DFT results

According to HSE06, Ga5In2P6Sb (R3m) has an enthalpy of formation of -0.37 eV atom⁻¹.
According to r2SCAN+rVV10, VWTa2Te8 (P3m1) has an enthalpy of formation of -0.31 eV atom⁻¹.
At the r2SCAN level, LaScCu2Ni2 (P-3m1) shows an enthalpy of formation of -0.26 eV atom⁻¹.
According to r2SCAN, 1T-SnSe2 (P-3m1) (remark: doubtful: it includes the strain energy of another functional's geometry) has an enthalpy of formation of -0.42 eV atom⁻¹. Experiment gives SnSe2 (P-3m1) a formation enthalpy of -0.43 eV/atom (298 K, thermochemical tables).
At the WC level, Sr2AuCd3 (Imm2) shows an enthalpy of formation of -0.43 eV atom⁻¹.
According to PBEsol, BeHg2STe2 (I-4m2) has an enthalpy of formation of -0.18 eV atom⁻¹.
According to r2SCAN, AcRuCoO6 (P-31c) has an enthalpy of formation of -1.93 eV atom⁻¹.
According to PET-MAD-S 1.6 (machine-learned potential), CsRbCu4Cl4I2 (Pm) has an enthalpy of formation of -1.10 eV atom⁻¹.
According to MACE-MPA-0 (machine-learned potential), V3Fe2Pt (P3m1) has an enthalpy of formation of -0.02 eV atom⁻¹.
According to optB88-vdW, Ga4Hf5 (P63/mcm) (remark: doubtful: it includes the strain energy of another functional's geometry) has an enthalpy of formation of -0.51 eV atom⁻¹.
According to rev-vdW-DF2, PtAgBr6 (C2/m) has an enthalpy of formation of -0.47 eV atom⁻¹.
At the HSE06 level, PtRe3 (Pm-3m) (remark: doubtful: it includes the strain energy of another functional's geometry) shows an enthalpy of formation of -0.10 eV atom⁻¹.